formula; space group; case; method; remark; result; measured
Ta2Nb2V2C5N; Pm; -; DFT (LDA); -; mean density of states in a window of roughly ±0.4 eV centred on EF 0.477 states/eV per atom; -
InGa3O6; Cm; +1% biaxial strain in the (001) plane; PBE+D4; -; calculated smallest direct gap 1.471 eV; In0.5Ga1.5O3 (alloy, monoclinic beta-Ga2O3 type (dominant), C2/m): band gap = 4.55 eV (film)
CsBrF; I4/mmm; -1.5% biaxial strain in the (001) plane; DFT-PBEsol; -; (001) out-of-plane strain 0.681 %; -
CdSiAs2; P3m1; -; DFT (LDA); -; "mean density of states in a window of roughly ±0.2 eV centred on EF 0.378 states/eV per atom; average Fermi velocity 4.004 10⁵ m/s"; -
Tl3ClBr2; P-6m2; -1.2% biaxial strain in the (0001) plane; DFT-PBE; -; V/N 37 Å^3/atom; -
In2GeSiO7; Cm; +1.5% shear strain between [100] and [010]; HSE06@PBE; -; calculated smallest direct gap 4.271 eV; -
CuSnO2 (copper tin oxide); P4mm; -; DFT (LDA); without LO-TO splitting; highest optical phonon frequency at Γ 550 cm-1; -
ThGeO4; I41/a; +1.5% biaxial strain in the (001) plane, other dimensions held; DFT-PBEsol; -; CBM effective mass 0.54 m_e; -
intermetallic ThGa2; P6/mmm; +0.75% biaxial strain in the (0001) plane; DFT-r2SCAN; -; "mean density of states in a window of roughly ±0.2 eV centred on EF 0.232 states/eV per atom; average Fermi velocity 4.715 10⁵ m/s; E_strain 1.314 meV/atom; ⟨σ∥⟩ (tension positive) 1.337 GPa"; -
MnCoB2 (manganese cobalt boride); Pmn21; +0.5% uniaxial strain along [100]; PET-OMat-S (machine-learned potential); -; V/N 8 Å^3/atom; -
CaIrO3-type Ga2O3; Cmcm; -; DFT-PBEsol; -; "lowest optical phonon frequency at Γ (imaginary shown as negative) -52.13 cm-1; average high-frequency dielectric constant 5.106; mean long-wavelength refractive index 2.260"; Ga2O3 (β, C2/m): electronic permittivity = 3.6, refractive index = 1.95 (at 589 nm)
Si2CGe; P3m1; -2.4% uniaxial strain along [0001]; DFT-PBEsol; -; lowest optical phonon frequency at Γ (imaginary shown as negative) 88.97 cm-1; -
CuAgAl2Se4 (copper silver aluminum selenide); I-4; +2% biaxial strain in the (001) plane; DFT-PBEsol; -; CBM effective mass 0.11 m_e; -
cubic La2O3; -; -; DFT-r2SCAN; -; calculated smallest direct gap 4.050 eV; La2O3 (C-form, Ia-3): optical gap = 5.6 eV (film, onset of strong absorption, UV absorption edge)
BaCaYTaO6; F-43m; -; GW (G₀W₀@PBE); -; calculated smallest direct gap 4.917 eV; -
InScO3 (indium scandium oxide); P2/m; -; DFT-PBE; -; "density 5.647 g/cm^3; mean nearest-neighbour (NN) spacing 2.108 Å; lattice constant a 5.842 Å; lattice constant b 3.456 Å; unit-cell parameter c 6.054 Å; ∠(a, c) of the conventional cell 91.33 deg"; -